Ca$_3$La$_3$Al$_2$GaSi$_3$ (C2, No. 5) by TASK -> density of states N(E) averaged over approximately E$_F$ ± 0.4 eV 0.388 states/eV per atom
PbCdBr$_2$I$_2$ (C2/m, No. 12) by r2SCAN+D3(BJ) -> direction-averaged hole mass m$_h$ (harmonic mean) 0.833 m0
Li$_2$InBS$_4$ (I$\bar{4}$, No. 82) by DFT (PBEsol) -> lowest zone-center optical phonon frequency (negative if imaginary) 106.2 cm⁻¹, average ε$_∞$ 5.393, long-wavelength index of refraction (isotropic average) 2.322, birefringence Δn (n$_e$ − n$_o$) 0.081
Li$_2$VI$_3$F (Immm, No. 71) by DFT (PBEsol) -> net magnetization 0.43 Bohr magnetons per atom
Cd2YSi2 (I4/mmm) by TPSS -> density of states N(E) averaged over approximately E$_F$ ± 0.2 eV 0.279 states/eV per atom
Be$_2$ZnCd$_3$Te$_6$ (P1, No. 1) by DFT (PBEsol) -> electron band mass 0.12 m0
KHg$_2$InSe$_4$ (I222, No. 23) by vdW-DF3-opt2 -> computed direct band gap 1.273 eV
BiInF$_4$ (C2/c, No. 15) by DFT (r2SCAN) -> volume 19.5 Å3/atom
Al$_2$CTe (I$\bar{4}$2d, No. 122) by PET-OMat-S (machine-learned potential) (remark: without LO-TO splitting) -> highest-frequency Γ mode without LO–TO splitting 694 cm⁻¹
PdAgZn2 (Fm-3m) by N12 -> bulk modulus K 124 GPa
wurtzite AlAs (P63mc), at 4 GPa by GAM -> volume 22.6 Å3/atom; vs experiment: AlAs (F-43m) at ambient pressure: volume 22.67 Å³/atom (diffraction)
In$_2$Al$_2$PSb$_3$ (P$\bar{4}$m2, No. 115) by DFT (r2SCAN) -> ΔH$_f$ -0.27 eV atom⁻¹
Al$_4$P$_3$As (I$\bar{4}$2m, No. 121) by hybrid DFT (HSE06) -> computed band gap 2.11 eV
Ti$_2$Ag$_5$Au (Cmmm, No. 65) by EAM (force field) -> Debye temperature derived from elastic moduli 228.7 K
MgCdZn$_3$Te$_5$ (R3m, No. 160) by SevenNet-0 (machine-learned potential) -> bulk modulus K 40 GPa
Pb$_2$HgSnSe$_4$ (R$\bar{3}$m, No. 166) by PET-OMat-S (machine-learned potential) (remark: without LO-TO splitting) -> highest-frequency Γ mode without LO–TO splitting 141 cm⁻¹
orthorhombic NiGe (Pnma, No. 62), ε$_{biax}$ = -3% in the (001) plane by HSE12s (remark: doubtful) -> ΔE vs. the undeformed cell 21.53 meV atom⁻¹
NaCu$_2$VSe$_4$ (P$\bar{4}$2m, No. 111), fixed AgCu$_2$VSe$_4$ cell by PET-OMAD-S (machine-learned potential) -> lowest zone-center optical phonon frequency (negative if imaginary) 25.15 cm⁻¹
TaMoIrPt (Pmmm, No. 47) by DFT (PBEsol) -> lowest zone-center optical phonon frequency (negative if imaginary) 103.9 cm⁻¹, electron-phonon interaction constant lambda 0.311, 300 K electron mean free path 11.38 nm
TiWGe (P-62m) by DFT (PBEsol) -> C$_{33}$ 263.6 GPa, C$_{44}$ 84.67 GPa, Poisson's ratio (Hill) 0.337, polycrystalline longitudinal sound velocity 5.202 km/s, v$_t$ (polycrystal) 2.582 km/s, Debye temperature derived from elastic moduli 346.6 K
Hf$_2$MoSiC$_4$ (P3m1, No. 156), +2.25% uniaxial strain parallel to [1$\bar{1}$00] by PET-OMAD-S (machine-learned potential) -> lowest zone-center optical phonon frequency (negative if imaginary) 49.03 cm⁻¹
YScN$_2$ (P3m1, No. 156) by M06 -> computed direct band gap 2.383 eV
HfSn$_3$S$_5$Se$_3$ (R3m, No. 160) by PBEsol+SOC -> computed band gap 0.20 eV
InSiS$_3$ (C2/m, No. 12) by HSEsol -> computed band gap 1.80 eV
ScLaRu$_2$Sn$_2$ (P4mm, No. 99) by r2SCAN+SOC -> volume 23.4 Å3/atom
MgCd$_2$S$_3$ (P$\bar{3}$m1, No. 164) by r2SCAN+D3(BJ) -> volume 19.1 Å3/atom
Zr$_3$Ag$_2$AuAl$_3$ (P$\bar{6}$2m, No. 189) by DFT (LDA) -> density of states N(E) averaged over approximately E$_F$ ± 0.2 eV 0.603 states/eV per atom
Al$_2$GaSbAs$_2$ (P1, No. 1) by DD-r2SCANH -> computed band gap 1.64 eV
Te$_2$O$_2$SeS (Pm, No. 6) by LDA (VWN) (remark: doubtful: it includes the strain energy of another functional's geometry) -> mixing enthalpy with respect to P21/m TeOSe and P21/m TeOS 2.206 meV atom⁻¹
Li2TeF6 (P-31m) by hybrid DFT (HSE06) (remark: without LO-TO splitting) -> highest-frequency Γ mode without LO–TO splitting 531 cm⁻¹
CsLiMnTe2 (I-4m2), +0.8% biaxial strain in the (001) plane by hybrid DFT (HSE06) (remark: not the ground state) -> net magnetization 1.00 Bohr magnetons per atom
CaRuCuSi$_2$ (I$\bar{4}$m2, No. 119) by SCAN -> density of states N(E) averaged over approximately E$_F$ ± 0.2 eV 0.512 states/eV per atom